VMo₂Se₂Te₄ (space group P3m1) was studied in rVV10, where its calculated band gap equals 0.00 eV.
Cu₂ZnGeSTe₃ (space group Amm2) was studied in DFT-r2SCAN, where its volume equals 25.0 Å³ per atom.
C₁₈H₁₆N₂O₄ (space group P-1) (1.5 GPa) was studied in EV93 (remark: doubtful), where its electron effective mass equals 3.14 electron masses.
MoPd₇ (space group I4/mmm) (ε_biax = -1.5% in the (100) plane) was studied in DFT-PBEsol, where its calculated band gap equals 0.00 eV.
In experiments on LaTaO4 (Cmc21), the volume is 13.70 Å³/atom (diffraction). Within SevenNet-0 (machine-learned potential), LaTaO4 (space group P-4m2) is found to have a volume of 12.5 Å³ per atom.
UAu₂ (space group P6/mmm) was studied in DFT-PBEsol (remark: not the ground state), where its magnetic moment equals 0.73 μB per atom.
Within DFT-r2SCAN, CuNiO₂ (space group Pmmm) (+0.5% [010] uniaxial strain) is found to have a volume of 10.2 Å³ per atom.
Within DFT-r2SCAN, scandium orthotantalate (ScTaO₄) (space group I4₁/a) (20 GPa) is found to have a volume of 9.9 Å³ per atom.
Cs₃Rb₂CuBiSb (space group R3m) (4 GPa) was studied in BEEF-vdW, where its hole mass (harmonic mean over directions) equals 0.977 m_e.
Within DFT-r2SCAN, In₄SiO₈ (space group C2/m) is found to have a mean distance from the In site to its first shell of neighbours of 2.122 Å.
K2LaYO4 (space group P2/m) was studied in revTPSS, where its formation energy equals -2.71 eV per atom.
GaIn₄As₂Sb₃ (space group I-4m2) (ε = +3% along [100], all other strain components zero) was studied in vdW-DF2, where its calculated band gap equals 0.00 eV.
Within DFT (LDA), Pb3MgO (space group Pm-3m) is found to have a formation energy of -0.37 eV per atom.
LuFeSi (space group Cmcm) was studied in DFT (LDA), where its density of states within about 0.2 eV of the Fermi level equals 0.892 states/eV per atom, its spin polarisation near the Fermi level equals -28.93 % and its largest spin moment on one atom equals 0.778 μB.
Within MACE-MPA-0+D3(BJ) (machine-learned potential), 51R-carborundum (+3.6% [0001] uniaxial strain) is found to have an energy relative to the unstrained cell of 21.78 meV/atom and a uniaxial stress, positive in tension of 18.26 GPa.
Within N12, C4H6N4O3S2 (space group P-1) (at 1 GPa) (remark: doubtful) is found to have a hole mass (harmonic mean over directions) of 6.066 m_e.
Na6CrFeSi2C2O14 (space group Pm) was studied in LDA+U (remark: not the ground state), where its magnetic moment equals 0.31 μB per atom.
Cr3AgSe8 (space group C2/m) (spins ferromagnetic) was studied in DFT-PBEsol, where its calculated band gap equals 0.00 eV.
CsCuF₃ (space group P4/mbm) was studied in DFT-PBEsol (remark: doubtful), where its bulk modulus equals 33 GPa.
NbRu₃O₈ (space group C2/m) (5 GPa) was studied in WC, where its calculated band gap equals 0.00 eV.
Within DFT-PBEsol, Ni2B3 (space group P63/mmc) (remark: without LO-TO splitting) is found to have a highest zone-center phonon of 647 cm⁻¹.
monoclinic Ba₂BiTaO₆ (ε_biax = -3% in the (010) plane) was studied in DFT-r2SCAN (remark: doubtful: two programs disagree under PBEsol), where its energy relative to the unstrained cell equals 24.76 meV/atom.
Tl₂Pd₃Se₄ (space group Fmmm) (with the lattice vectors of Tl₂Ni₃Se₄) was studied in DFT-r2SCAN, where its calculated band gap equals 0.00 eV.
Within DFT-PBEsol, TbLiS₂ (space group R-3m) is found to have a magnetic moment of 1.50 μB per atom.
Experimentally, C4H3Cl2NS (P21/c) at ambient pressure has a volume of 15.05 Å³/atom (293 K, diffraction). C₄H₃Cl₂NS (space group P2₁/c) (3 GPa) was studied in HSE06+D3(BJ), where its volume equals 12.2 Å³ per atom.
Within DFT-r2SCAN, LaAuZn2Si (space group Imm2) is found to have a longest distance from Au to its first shell of neighbours of 2.612 Å.
When FeNi3 (Cu3Au type, Pm-3m) is measured, the saturation moment per atom is 1.2 μB (0 K, ordered state). FeNi₃ (space group I4/mmm) was studied in PBEsol+SOC, where its magnetic moment equals 1.12 μB per atom.
Fe₃Pt₁₂Al (space group P4/mmm) ((001) in-plane biaxial strain of +2.25%, no out-of-plane cell relaxation) was studied in HISS, where its calculated band gap equals 0.00 eV.
Y₂MnPt₄As₃ (space group P-4m2) was studied in DFT-HSE06, where its density of states within about 0.2 eV of the Fermi level equals 0.301 states/eV per atom, its spin polarisation near the Fermi level equals 8.25 % and its largest spin moment on one atom equals 4.285 μB.
Ag3Hg2In3Se8 (space group P-4) was studied in SCAN (remark: doubtful: it includes the strain energy of another functional's geometry), where its formation energy equals -0.40 eV per atom.
Ni₅Si (space group Pmmn) (FM state) was studied in MS-PBEl (remark: doubtful: it includes the strain energy of another functional's geometry), where its formation energy equals -0.27 eV per atom.
Within DFT-PBEsol, NbMoN₂ (space group R-3m) (3 GPa) is found to have a calculated band gap of 0.00 eV.